compound & space group & case & theory & remark & result & experimental value \\
\hline
CuAg5(11-20) surface & P-3m1, No. 164 & 8.5 Å film & DFT-PBEsol & - & theoretical E_gap 0.00 eV & - \\
ScTe(11-20) surface & P63/mmc, No. 194 & 8.1 Å film & DFT-PBEsol & - & vacuum work function 3.63 eV & - \\
PtAg5 & P4/mmm & neutral Ag vacancy (site 3 of 3), 24-atom cell, Pt-rich & SevenNet-0 (machine-learned potential) & - & formation enthalpy 0.94 eV & - \\
cubic perovskite RuSrO3 & - & - & DFT-HSE06 & - & incompressibility 201 GPa & RuSrO3 (orthorhombic perovskite, Pnma): bulk modulus 192 GPa (powder, 300 K, high-pressure XRD equation of state) \\
In2Ag3Au3(11-20) surface & P3m1, No. 156 & 5.9 Å film & DFT-HSE06 & doubtful & average DOS within approximately ±0.2 eV of the Fermi level 0.370 states/eV per atom & - \\
SrPO3F & P21/c & - & DFT-PBEsol & - & me* 0.48 m_0 & - \\
UPdCu4 & F-43m & - & DFT-HSE06 & - & theoretical maximum bandgap in the neighbourhood of the Fermi energy 0.440 eV; theoretical occupied-unoccupied gap 0.440 eV & - \\
MgPb2S3 & Immm & - & DFT (LDA) & - & theoretical maximum bandgap in the neighbourhood of the Fermi energy 0.525 eV; theoretical occupied-unoccupied gap 0.525 eV & - \\
Rh3Co3Mn2Ti8 & I4/mmm, No. 139 & - & PET-OMat-S (machine-learned potential) & - & ΔEf -0.53 eV per atom & - \\
Sb2SSeTe & Cm, No. 8 & ultrathin sheet, 1 layer & HSE06+D3 & doubtful & E_vac − E_VBM 5.75 eV & - \\
ScY4P5 & I4/m, No. 87 & neutral P-site vacancy (next to 2 Sc and 4 Y), 30-atom cell & DFT-r2SCAN & - & average outward breathing displacement of the defect's nearest neighbours 0.090 Å; maximum displacement of a host atom from its unrelaxed position 0.200 Å & - \\
Sc5Ge3 & P63/mcm, No. 193 & vanadium incorporated on the Ge sublattice, 1 in 12 & DFT-HSE06 & - & energy of substitution 3.01 eV & - \\
Zr3GeO8 & I-42m, No. 121 & Ag incorporated on the Ge sublattice, 1 in 4 & DD-PBE0 & doubtful & theoretical maximum bandgap in the neighbourhood of the Fermi energy 2.589 eV & - \\
Nb4Ta3N7 & I4/mmm, No. 139 & - & DFT-PBEsol & - & average DOS within approximately ±0.4 eV of the Fermi level 0.439 states/eV per atom; isotropic shear modulus μ (Hill approximation) 124.6 GPa; E_VRH 333.3 GPa; C11 504.0 GPa; C12 353.9 GPa; C13 189.2 GPa & - \\
TcKCl6 & R-3m, No. 166 & - & DFT-r2SCAN & - & cell volume per atom 25.9 Å³ per atom & - \\
Fe11Si5 & Pm-3m, No. 221 & Bi incorporated on the Si sublattice (site 3 of 3), 20% Bi & DFT (LDA) & - & average DOS within approximately ±0.4 eV of the Fermi level 0.911 states/eV per atom; spin polarization ratio near the Fermi energy 12.58 %; net μ_spin per cell 13.87 Bohr magnetons; max. atomic spin moment ms 2.651 Bohr magnetons & - \\
ilmenite-type MgSiO3 & - & In incorporated on the Si sublattice, 1 in 8 & WC & - & net μ_spin per cell 1 Bohr magnetons; max. atomic spin moment ms 0.101 Bohr magnetons & - \\
SnPdScLi & F-43m, No. 216 & - & DFT (LDA) & - & directional harmonic mean hole mass ⟨1/mh*⟩⁻¹ 0.354 m_0 & - \\
BiAgLi2Cl6 & R3, No. 146 & neutral Bi on the Li site (site 2 of 2), 30-atom cell, from the pure elements & vdW-DF3-opt2 & doubtful: it includes the strain energy of another functional's geometry & formation enthalpy 3.52 eV & - \\
ordered MoS0.5Se1.25Te0.25 & P3m1, No. 156 & neutral Mo on the Se site (site 3 of 5), 36-atom cell, from the pure elements & DFT-PBEsol & doubtful: it includes the strain energy of another functional's geometry & formation enthalpy 4.76 eV & - \\
HfS3 & P21/m, No. 11 & Co incorporated on the S sublattice (site 1 of 3), 1 in 24 & rVV10 & - & theoretical occupied-unoccupied gap 0.138 eV & - \\
PdHfSi & P21/m, No. 11 & - & DFT-r2SCAN & - & unit-cell parameter a 6.572 Å; length of lattice vector b 3.900 Å; length of lattice vector c 11.27 Å & - \\
SnLaMg(100) surface & P4/nmm, No. 129 & 9.2 Å film & DFT-PBEsol & - & surface energy γ 1.03 J/m2 & - \\
ordered Hf0.2Zr0.8C & I4/mmm, No. 139 & neutral C-site vacancy (next to 4 Hf and 2 Zr), 50-atom cell, from the pure elements & SOGGA & doubtful: it includes the strain energy of another functional's geometry & formation enthalpy 1.12 eV & - \\